We ran PET-OMAD-S (machine-learned potential) on monoclinic ordered AlAs0.75Sb0.25 (Cm) and found that its shear modulus (VRH average) is 34.03 GPa and its aggregate Young's modulus Y (VRH) is 86.33 GPa.
We ran PBE on hexagonal ordered Hf0.5Zr0.5 (P-6m2) (6 GPa) and found that its mean density of states in a window of roughly ±0.2 eV centred on E_F is 0.885 states/eV per atom and its ⟨v_F⟩ is 3.089 10⁵ m/s.
When orthorhombic In3PAsSb (Imm2) is calculated with revPBE+D3(BJ), the θ_D from elastic constants is 227.8 K.
When monoclinic MnSeTe (P21/c) ([001] axis strained uniaxially by -2.4%) is calculated with PBEsol (remark: doubtful), the ΔE vs. the undeformed cell is 6.583 meV per atom.
When hexagonal ordered GaTe0.5Se0.5 (P-6m2) (under uniaxial strain of +2% in the [11-20] direction, other dimensions fixed) is calculated with PBEsol+D3(BJ), the computed band gap is 0.00 eV. As measured, GaTe0.5Se0.5 (alloy, monoclinic, C2/m) has a band gap of 1.8 eV (nanostructure, photoluminescence).
We ran MACE-MPA-0 (machine-learned potential) on MgPtTiO4 (Imma) and found that its shear modulus (VRH average) is 27.45 GPa, its aggregate Young's modulus Y (VRH) is 75.48 GPa, its Poisson's ratio ν_H in the Hill approximation is 0.375, its polycrystalline P-wave velocity is 4.598 km s⁻¹, its transverse sound velocity v_t of the polycrystalline aggregate is 2.058 km s⁻¹ and its θ_D from elastic constants is 300.9 K.
When WSbI (P-6m2) is calculated with LDA, the V/N is 22.8 Å³ per atom.
We ran PBE on monoclinic ordered W0.8Mo0.2N (Cm) and found that its a-axis length is 12.61 Å, its lattice constant b is 2.871 Å, its lattice parameter c is 5.765 Å, its ρ is 14.46 g/cm3, its mean nearest-neighbour distance is 2.178 Å and its angle between the a and c axes of the conventional cell is 97.11 °.